Computed values

LDA gives germanium-site phosphorus in cubic Si₄Ge₃C [P4̄3m] (1/12 substitution) a density of states within about 0.4 eV of the Fermi level of 0.128 states/eV per atom.
PBEsol predicts that L10 NiFe(110) (film 10.5 angstroms in thickness) has a mean distance to the nearest neighbour of 2.448 Å, a distance between the film's outermost nuclei of 8.714 Å and a shortest distance between two atoms of 2.426 Å.
PBE+D3(BJ) predicts that a two-dimensional structure of monoclinic Bi₂SbAsSeTe₅ [Pm] (N = 2 layers) (remark: doubtful) has an electron affinity of 4.51 eV.
PBE gives chlorine-site bromine in a sheet of zirconium nitride chloride (1/8 substitution) (remark: doubtful) an electron affinity of 4.56 eV.
PBE predicts that the (100) surface of CsPbBr3 [I4/mcm] (16.6 Å film) has an electron affinity of 3.64 eV.
WC gives olivine LiFeAsO4 [Pnma] (remark: not the ground state) a net magnetic moment of 0.57 μB per atom.
PBEsol predicts that the (10-10) surface of AgPd2AuSn2 [P-3m1] (8.0 Å film) has a mean distance to the nearest neighbour of 2.685 Å, a distance between the film's outermost nuclei of 6.229 Å and a shortest distance between two atoms of 2.596 Å.
GFN1-xTB (tight binding) predicts that triclinic GaAl₄As₂P₃ [P1] has an energy of mixing from GaAl4As5 and GaAl4P5 in the I-4 structure of -27.84 meV/atom.
MACE-MPA-0 (machine-learned potential) predicts that Sn2Ge3Si7 [P3m1] has an elastic constant C44 of 29.48 GPa, a Poisson's ratio (Hill average) of 0.297 and a Vickers hardness (empirical estimate) of 4.995 GPa.
PBE predicts that bismuth-site cadmium (6-fold site) in rhombohedral LaBi₂FeO₆ [R3] (1/6 substitution) (remark: doubtful: the result may owe much to the strain of another method's geometry) has a net spin moment of the cell of 12 μB.
LDA gives tetragonal ZnCdS₂ [P4̄m2] a volume of 21.2 Å³ per atom.
In experiments on undoped Na2PdC2 (P-3m1), the smallest direct gap is 2.09 eV (powder, diffuse reflectance). HSE06 predicts that carbon-site boron in trigonal Na₂PdC₂ [P3̄m1] (8.33% B-doped, at a (0001) biaxial strain of -1.2% (ordered structure's axes)) (remark: doubtful) has a calculated widest gap near the Fermi level of 0.542 eV.
r²SCAN predicts that tetragonal SnGeO₄(100) [P4̄2₁m] (film 6.9 angstroms in thickness) has a calculated smallest direct gap of 2.356 eV.
PBEsol predicts that a neutral Ti vacancy (site 1 of 2) in HfZrTi2Se8 [Pm] (24-atom cell, from the pure elements) (remark: doubtful: it includes the strain energy of another functional's geometry) has a formation energy of 4.68 eV.
PBE+D3(BJ) gives a two-dimensional structure of 3R-tantalum disulfide (N = 2 layers) a cleavage energy of 0.57 J/m².
PBE+D3(BJ) gives a two-dimensional structure of rhombohedral WSSe [R3m] (N = 3 layers) a mean distance to the nearest neighbour of 2.453 Å, a height between the outermost atoms of 15.67 Å and a mean spacing of the layers of 6.202 Å.